DFT results

Formula; Symmetry; System; Functional; Remark; Result; measured
tetragonal BaAgZn6; P4/mmm, #123; -; PBEsol; -; "theoretical density 6.670 g/cm^3; ⟨dNN⟩ 2.692 Å; unit cell dimension a 4.460 Å; unit-cell parameter c 7.977 Å; mean distance d_avg of the 5 nearest atoms from the Zn site 2.611 Å"; -
Pt3Al; Pm-3m; -1.6% biaxial strain in the (110) plane; r2SCAN; -; "theoretical density 17.57 g/cm^3; ⟨dNN⟩ 2.706 Å; minimum first-shell coordination distance d_min of Al 2.706 Å; longest center-to-vertex distance in the Al coordination polyhedron 2.794 Å; relative change in the (110) interplanar spacing 1.585 %"; unstrained Pt3Al (phase not stated): density 17.453 g/cm³ (X-ray)
hexagonal KAuI2; P63/mmc, #194; -; HSE06; -; "theoretical density 3.584 g/cm^3; ⟨dNN⟩ 2.822 Å; unit cell dimension a 5.657 Å; unit-cell parameter c 16.38 Å; mean distance between the I site and its first-shell neighbors 2.559 Å"; -
Ag2CuSnS4; I-4; -; r2SCAN; -; "theoretical density 4.925 g/cm^3; ⟨dNN⟩ 2.356 Å; unit cell dimension a 5.707 Å; unit-cell parameter c 10.89 Å; mean distance d_avg of the 4 nearest atoms from the Sn site 2.431 Å"; -
trigonal AlGa2P3Ge3S3; P31m, #157; -; r²SCAN+D3(BJ); -; "theoretical density 3.627 g/cm^3; ⟨dNN⟩ 2.318 Å; unit cell dimension a 6.254 Å; unit-cell parameter c 7.752 Å; average distance from Al to its 4 nearest neighbors 2.330 Å; average distance from Ga to its 4 nearest neighbors 2.361 Å"; -
tetragonal SrAuGa3; I4mm, #107; -; r2SCAN; -; "theoretical density 7.786 g/cm^3; ⟨dNN⟩ 2.744 Å; unit cell dimension a 4.349 Å; unit-cell parameter c 11.14 Å; mean distance d_avg of the 5 nearest atoms from the Au site 2.618 Å"; -
MnCu2Al Heusler alloy; -; -; r2SCAN; -; "theoretical density 6.727 g/cm^3; ⟨dNN⟩ 2.559 Å; unit cell dimension a 5.910 Å; mean distance d_avg of the 8 nearest atoms from the Cu site 2.559 Å"; density 6.55 g/cm³ (bcc, 298 K), a = 5.9 Å
In2S2Se; Cc; -; r2SCAN; doubtful: two programs disagree under PBEsol; theoretical density 4.389 g/cm^3; -
ScLiSSe; R3m; -; HSE06; -; "theoretical density 3.193 g/cm^3; ⟨dNN⟩ 2.475 Å; unit cell dimension a 3.807 Å; unit-cell parameter c 20.25 Å; mean distance d_avg of the 4 nearest atoms from the Li site 2.554 Å"; -
hexagonal PdB3; P-6m2, #187; -; r2SCAN; -; "theoretical density 6.646 g/cm^3; ⟨dNN⟩ 1.816 Å; unit cell dimension a 2.921 Å; unit-cell parameter c 4.695 Å; mean distance d_avg of the 8 nearest atoms from the Pd site 2.316 Å"; -
monoclinic Rb2Zn2OSeS; Cm, #8; -; HSE06; -; "theoretical density 4.324 g/cm^3; ⟨dNN⟩ 2.358 Å; unit cell dimension a 12.22 Å; unit-cell parameter b 4.024 Å; unit-cell parameter c 7.812 Å; angle β between the conventional lattice vectors a and c 121.0 degrees"; -
hexagonal LiSnP; P63mc, #186; -; r2SCAN; -; "theoretical density 4.191 g/cm^3; ⟨dNN⟩ 2.757 Å; unit cell dimension a 4.828 Å; unit-cell parameter c 6.149 Å; mean distance d_avg of the 10 nearest atoms from the Sn site 3.021 Å"; -
Zn2MnI6; P-31m; -; r²SCAN+rVV10; -; "theoretical density 5.394 g/cm^3; ⟨dNN⟩ 2.848 Å; unit cell dimension a 7.038 Å; unit-cell parameter c 6.797 Å; mean distance d_avg of the 6 nearest atoms from the Zn site 2.843 Å"; -
orthorhombic TiPdGe; Pnma, #62; -; r2SCAN; -; "theoretical density 8.105 g/cm^3; ⟨dNN⟩ 2.524 Å; unit cell dimension a 6.402 Å; unit-cell parameter b 3.845 Å; unit-cell parameter c 7.555 Å; mean distance d_avg of the 12 nearest atoms from the Pd site 2.797 Å"; a = 6.371, b = 3.857, c = 7.537 Å (X-ray diffraction, on the paper's own axes)
tetragonal MnCoAl; P4/nmm, #129; -; PBEsol; -; "theoretical density 6.932 g/cm^3; ⟨dNN⟩ 2.399 Å; unit cell dimension a 2.764 Å; unit-cell parameter c 8.833 Å; mean distance d_avg of the 8 nearest atoms from the Co site 2.432 Å"; -
rhombohedral ZrSi3C4; R3m, #160; -; r2SCAN; -; "theoretical density 3.944 g/cm^3; ⟨dNN⟩ 1.923 Å; unit cell dimension a 3.184 Å; unit-cell parameter c 32.16 Å; mean distance d_avg of the 4 nearest atoms from the Zr site 2.131 Å"; -
tetragonal Nb8Ir; I4/mmm, #139; -; r2SCAN; -; "theoretical density 9.875 g/cm^3; ⟨dNN⟩ 2.808 Å; unit cell dimension a 9.755 Å; unit-cell parameter c 3.306 Å; mean distance d_avg of the 8 nearest atoms from the Nb site 2.836 Å"; -
orthorhombic Zr2RuSi2; Immm, #71; -; r2SCAN; -; "theoretical density 6.747 g/cm^3; ⟨dNN⟩ 2.562 Å; unit cell dimension a 3.834 Å; unit-cell parameter b 5.283 Å; unit-cell parameter c 8.255 Å; mean distance d_avg of the 4 nearest atoms from the Ru site 2.394 Å"; -
tetragonal Sn2C; I-4m2, #119; -; r2SCAN; -; "theoretical density 6.302 g/cm^3; ⟨dNN⟩ 2.362 Å; unit cell dimension a 3.487 Å; unit-cell parameter c 21.62 Å; mean distance between the Sn site and its first-shell neighbors 2.550 Å"; -
CsRbBr2; P4/mmm; -; r2SCAN; -; "theoretical density 4.147 g/cm^3; ⟨dNN⟩ 3.638 Å; unit cell dimension a 4.226 Å; unit-cell parameter c 8.481 Å; mean distance d_avg of the 14 nearest atoms from the Br site 3.907 Å"; -
orthorhombic Sc3HfZr2Ru6; Immm, #71; -; r2SCAN; -; "theoretical density 9.152 g/cm^3; ⟨dNN⟩ 2.780 Å; unit cell dimension a 4.554 Å; unit-cell parameter b 6.431 Å; unit-cell parameter c 13.66 Å; average distance from Zr to its 8 nearest neighbors 2.789 Å"; -
InB2N3; P3m1; -; r2SCAN; -; "theoretical density 5.638 g/cm^3; ⟨dNN⟩ 1.620 Å; unit cell dimension a 2.867 Å; unit-cell parameter c 14.77 Å; mean distance d_avg of the 4 nearest atoms from the B site 1.680 Å"; -
monoclinic TiPtS2Se2; C2/m, #12; -; r²SCAN+rVV10; -; "theoretical density 6.098 g/cm^3; ⟨dNN⟩ 2.453 Å; unit cell dimension a 13.32 Å; unit-cell parameter b 3.543 Å; unit-cell parameter c 5.970 Å; angle β between the conventional lattice vectors a and c 116.0 degrees"; -
tetragonal InGa2PSb2; I-4m2, #119; -; r2SCAN; -; "theoretical density 5.284 g/cm^3; ⟨dNN⟩ 2.576 Å; unit cell dimension a 4.261 Å; unit-cell parameter c 18.30 Å; mean distance d_avg of the 4 nearest atoms from the Sb site 2.701 Å"; -
tetragonal Mn2Ni3Cu; P4/mmm, #123; -; PBEsol; -; "theoretical density 8.885 g/cm^3; ⟨dNN⟩ 2.472 Å; unit cell dimension a 2.498 Å; unit-cell parameter c 10.46 Å; mean distance d_avg of the 12 nearest atoms from the Ni site 2.488 Å"; -
orthorhombic Sb2Te2Se; Immm, #71; -; r2SCAN; -; "theoretical density 6.043 g/cm^3; ⟨dNN⟩ 2.947 Å; unit cell dimension a 4.151 Å; unit-cell parameter b 6.160 Å; unit-cell parameter c 12.42 Å; mean distance d_avg of the 6 nearest atoms from the Sb site 2.999 Å"; -
TiWGe; P4/nmm; -; r2SCAN; -; "theoretical density 10.98 g/cm^3; ⟨dNN⟩ 2.590 Å; unit cell dimension a 3.594 Å; unit-cell parameter c 7.124 Å; mean distance d_avg of the 5 nearest atoms from the W site 2.629 Å"; -
tetragonal Lu2AsPO8; I-4m2, #119; -; r2SCAN; -; "theoretical density 6.671 g/cm^3; ⟨dNN⟩ 1.724 Å; unit cell dimension a 6.898 Å; unit-cell parameter c 6.108 Å; average distance from P to its 4 nearest neighbors 1.544 Å"; -
cubic YCu4Ag; F-43m, #216; -; r2SCAN; -; "theoretical density 8.411 g/cm^3; ⟨dNN⟩ 2.635 Å; unit cell dimension a 7.088 Å; mean distance d_avg of the 6 nearest atoms from the Cu site 2.506 Å"; -
V3S5Se; Cm; -; r²SCAN+rVV10; -; "theoretical density 4.146 g/cm^3; ⟨dNN⟩ 2.304 Å; unit cell dimension a 12.75 Å; unit-cell parameter b 3.209 Å; unit-cell parameter c 8.146 Å; angle β between the conventional lattice vectors a and c 109.6 degrees"; -
InAl2P2As; Cm; -; r2SCAN; -; "theoretical density 3.703 g/cm^3; ⟨dNN⟩ 2.408 Å; unit cell dimension a 13.28 Å; unit-cell parameter b 4.013 Å; unit-cell parameter c 5.684 Å; angle β between the conventional lattice vectors a and c 115.2 degrees"; -
monoclinic InAlSe2; C2/c, #15; -; HSE06; -; "theoretical density 4.451 g/cm^3; ⟨dNN⟩ 2.569 Å; unit cell dimension a 10.40 Å; unit-cell parameter b 8.621 Å; unit-cell parameter c 6.161 Å; angle β between the conventional lattice vectors a and c 125.9 degrees"; -